Task: estimate the GFN1-xTB (tight binding) result for tetragonal Ti2CN (P4/mmm, No. 123) (under 4 GPa).
Answer: average volume per atom 9.4 Å3/atom

Task: estimate the DFT (LDA) result for rhombohedral ordered TiGe0.25Si0.75 (R3, No. 146).
Answer: average volume per atom 14.8 Å3/atom

Task: estimate the DFT (PBE) result for Be2YN2Cl (P-6m2) (-0.8% biaxial strain in the (0001) plane).
Answer: average volume per atom 11.7 Å3/atom

Q: What does SevenNet-0 (machine-learned potential) give for orthorhombic Ba3ZrSn2O9 (Cmmm, No. 65) (-2.25% (001) biaxial strain)?
A: The average volume per atom is 14.5 Å3/atom.

Task: estimate the PET-OMat-S (machine-learned potential) result for rhombohedral Mg2ZrSnS6 (R3, No. 146).
Answer: average volume per atom 21.6 Å3/atom

When YS (Fm-3m) is measured, the volume is 20.65 Å³/atom (diffraction).
Q: What does DFT (PBE) give for rock-salt YS (Fm-3m)?
A: The average volume per atom is 21.1 Å3/atom.

Task: estimate the PET-MAD-S 1.6+D3(BJ) (machine-learned potential) result for tetragonal ordered Sc0.5Al0.5N (P4/mmm, No. 123) (-1.5% (100) biaxial strain).
Answer: average volume per atom 9.6 Å3/atom

Q: What does DFT (PBE) give for trigonal ordered Hg0.5Zn0.5Te (P3m1, No. 156) (+0.75% (0001) biaxial strain)?
A: The average volume per atom is 33.5 Å3/atom.

Q: What does rev-vdW-DF2 give for ZrI4 (P2/c)?
A: The average volume per atom is 40.4 Å3/atom.

Q: What does DFT (PBEsol) give for CdSnP2 (R3m) (-1.5% uniaxial strain along [0001])?
A: The average volume per atom is 25.1 Å3/atom.

Q: What does DFT (PBE) give for rhombohedral VWCN (R3m, No. 160)?
A: The average volume per atom is 9.9 Å3/atom.

Q: What does DFT (PBE) give for rhombohedral ordered In0.2Ga0.4Al0.4As (R3m, No. 160)?
A: The average volume per atom is 25.0 Å3/atom.

Q: What does DFT (PBE) give for trigonal ordered Ge0.875Sn0.125 (P3m1, No. 156)?
A: The average volume per atom is 25.6 Å3/atom.

Q: What does PET-OMAD-S (machine-learned potential) give for cubic NaBaTiBiO6 (F-43m, No. 216) (uniaxial [001] strain of +1%)?
A: The average volume per atom is 13.3 Å3/atom.

Q: What does DFT (PBEsol) give for monoclinic ZrPt3Si3Ge (Pm, No. 6) (-1% (001) biaxial strain)?
A: The average volume per atom is 15.7 Å3/atom.

Task: estimate the PBE+U result for Gd3Ni13C2 (P6/mmm).
Answer: average volume per atom 12.9 Å3/atom